Formula	Symmetry	Case	measured	Functional	Result
VW2SiGe5	Cm	-	-	DFT (PBEsol)	a 12.29 Å; lattice parameter b 4.618 Å; unit cell dimension c 4.670 Å; ρ 10.36 g/cm^3; mean distance to the closest neighbouring atom 2.615 Å; angle β between the conventional lattice vectors a and c 101.6 deg
La2Zr2O7	Fd-3m	-	a = 10.807 Å (polycrystal, X-ray diffraction), density 6.0941 g/cm³ (pyrochlore, ceramic, theoretical density from XRD cell, X-ray lattice parameter)	DFT (PBEsol)	a 10.74 Å; ρ 6.134 g/cm^3; mean distance to the closest neighbouring atom 2.159 Å
Ge9Si7	Pm	+2.4% isotropic strain within the (100) plane	-	DFT (PBEsol)	a 6.719 Å; lattice parameter b 4.032 Å; unit cell dimension c 13.21 Å; ρ 3.945 g/cm^3; mean distance to the closest neighbouring atom 2.413 Å; shortest bond length from Si to its first coordination sphere 2.389 Å
W3ReS2Se6	Pm	+1.5% biaxial strain in the (001) plane	-	PBE+D3(BJ)	a 5.690 Å; lattice parameter b 3.267 Å; unit cell dimension c 12.56 Å; ρ 9.075 g/cm^3; mean distance to the closest neighbouring atom 2.490 Å; shortest bond length from S to its first coordination sphere 2.425 Å
Sn2SSe	R-3m	R-3m atomic arrangement with 50% mixed pairs	-	DFT (PBEsol)	a 4.137 Å; unit cell dimension c 80.85 Å; ρ 5.795 g/cm^3; mean distance to the closest neighbouring atom 2.902 Å
Ge4Si3C	P3m1	-	-	DFT (r2SCAN)	a 3.748 Å; unit cell dimension c 12.42 Å; ρ 4.252 g/cm^3; mean distance to the closest neighbouring atom 2.242 Å
orthorhombic As	-	-	a = 3.64, b = 11.09, c = 4.46 Å (orthorhombic black-phosphorus type, X-ray diffraction, on the paper's own axes), density 5.577 g/cm³ (arsenolamprite (orthorhombic, black phosphorus type), calculated from X-ray cell, natural mineral)	PBE+D3(BJ)	a 3.746 Å; lattice parameter b 10.85 Å; unit cell dimension c 4.267 Å; ρ 5.741 g/cm^3; mean distance to the closest neighbouring atom 2.494 Å; shortest bond length from As to its first coordination sphere 2.494 Å
HfSi3O8	P2	+1.5% isotropic strain within the (001) plane	-	DFT (PBE)	a 4.467 Å; lattice parameter b 5.224 Å; unit cell dimension c 4.697 Å; ρ 5.933 g/cm^3; mean distance to the closest neighbouring atom 1.803 Å; shortest bond length from O to its first coordination sphere 1.717 Å